{"compound": "Li3UO4", "space_group": "I4/mmm", "system": "+1% [100] uniaxial strain", "method": "PBEsol", "c-axis length [angstrom]": 8.354, "density [g/cc]": 6.454, "⟨dNN⟩ [angstrom]": 2.063, "shortest O–X distance (X in the first shell) [angstrom]": 1.998, "longest O–neighbour distance in the first coordination sphere [angstrom]": 2.245, "⟨ε⊥⟩ [%]": -0.247}
{"compound": "ScCo3B2", "space_group": "P6/mmm", "system": "+1% [11-20] uniaxial strain", "measured": "unstrained ScCo3B2 (P6/mmm): c = 2.977 Å (298 K)", "method": "r2SCAN", "c-axis length [angstrom]": 2.898, "density [g/cc]": 6.691, "⟨dNN⟩ [angstrom]": 2.157, "shortest Co–X distance (X in the first shell) [angstrom]": 2.024, "longest Co–neighbour distance in the first coordination sphere [angstrom]": 2.027, "⟨ε⊥⟩ [%]": -0.280}
{"compound": "WNi4", "space_group": "I4/m", "system": "-2% uniaxial strain along [100]", "measured": "unstrained WNi4 (β, D1a MoNi4-type, I4/m): a = 5.73, c = 3.533 Å", "method": "r2SCAN", "c-axis length [angstrom]": 3.548, "density [g/cc]": 12.30, "⟨dNN⟩ [angstrom]": 2.492, "shortest Ni–X distance (X in the first shell) [angstrom]": 2.488, "longest Ni–neighbour distance in the first coordination sphere [angstrom]": 2.544, "⟨ε⊥⟩ [%]": 0.786}
{"compound": "zirconium monotelluride (ZrTe)", "space_group": "P-6m2", "system": "biaxially strained by +0.8% in the (10-10) plane", "measured": "unstrained ZrTe (P-6m2): a = 3.763, c = 3.862 Å (diffraction)", "method": "r2SCAN", "c-axis length [angstrom]": 3.900, "density [g/cc]": 7.430, "⟨dNN⟩ [angstrom]": 2.932, "shortest Te–X distance (X in the first shell) [angstrom]": 2.932, "longest Te–neighbour distance in the first coordination sphere [angstrom]": 2.940, "strain component in the direction normal to (10-10) [%]": -0.828}
{"compound": "FrLi3S2", "space_group": "P-3m1", "system": "+1% biaxial strain in the (10-10) plane", "method": "r2SCAN", "c-axis length [angstrom]": 6.639, "density [g/cc]": 2.502, "⟨dNN⟩ [angstrom]": 2.507, "shortest S–X distance (X in the first shell) [angstrom]": 2.229, "longest S–neighbour distance in the first coordination sphere [angstrom]": 2.230}
{"compound": "vanadium aluminum carbide MAX phase", "space_group": "P63/mmc", "system": "biaxially strained by -1% in the (10-10) plane", "measured": "unstrained V2AlC (P63/mmc): a = 2.914, c = 13.141 Å (polycrystal, powder X-ray diffraction), density = 4.81 g/cm³ (polycrystal)", "method": "r2SCAN", "c-axis length [angstrom]": 12.99, "density [g/cc]": 5.020, "⟨dNN⟩ [angstrom]": 2.175, "shortest V–X distance (X in the first shell) [angstrom]": 2.001, "longest V–neighbour distance in the first coordination sphere [angstrom]": 2.012, "strain component in the direction normal to (10-10) [%]": 0.572}
{"compound": "BaPtGe3", "space_group": "Fmm2", "method": "r2SCAN", "c-axis length [angstrom]": 10.25, "density [g/cc]": 8.433, "⟨dNN⟩ [angstrom]": 2.713, "mean nearest-neighbour (NN) distance of barium for a coordination number of 17 [angstrom]": 3.479}
{"compound": "KAgSnF6", "space_group": "P312", "method": "r2SCAN", "remark": "doubtful: two programs disagree under PBEsol", "c-axis length [angstrom]": 5.215}
{"compound": "La2PdZnAs2O2", "space_group": "P-4m2", "system": "+0.8% [100] uniaxial strain", "method": "r2SCAN", "c-axis length [angstrom]": 8.862, "density [g/cc]": 6.956, "⟨dNN⟩ [angstrom]": 2.458, "shortest As–X distance (X in the first shell) [angstrom]": 2.533, "longest As–neighbour distance in the first coordination sphere [angstrom]": 2.542}
{"compound": "MnCoGa", "space_group": "I4mm", "method": "PBEsol", "remark": "doubtful", "c-axis length [angstrom]": 8.237}
{"compound": "HgZn3S3Te", "space_group": "R3m", "system": "-0.8% [1-100] uniaxial strain", "method": "r2SCAN", "c-axis length [angstrom]": 40.30, "density [g/cc]": 5.613, "⟨dNN⟩ [angstrom]": 2.407, "shortest Hg–X distance (X in the first shell) [angstrom]": 2.497, "⟨ε⊥⟩ [%]": 0.222}
{"compound": "HfSn2Se6", "space_group": "R-3", "system": "+2.4% uniaxial strain along [11-20]", "method": "r2SCAN+D3(BJ)", "c-axis length [angstrom]": 18.68, "density [g/cc]": 6.161, "⟨dNN⟩ [angstrom]": 2.699, "shortest Hf–X distance (X in the first shell) [angstrom]": 2.695, "longest Hf–neighbour distance in the first coordination sphere [angstrom]": 2.727, "⟨ε⊥⟩ [%]": -0.651}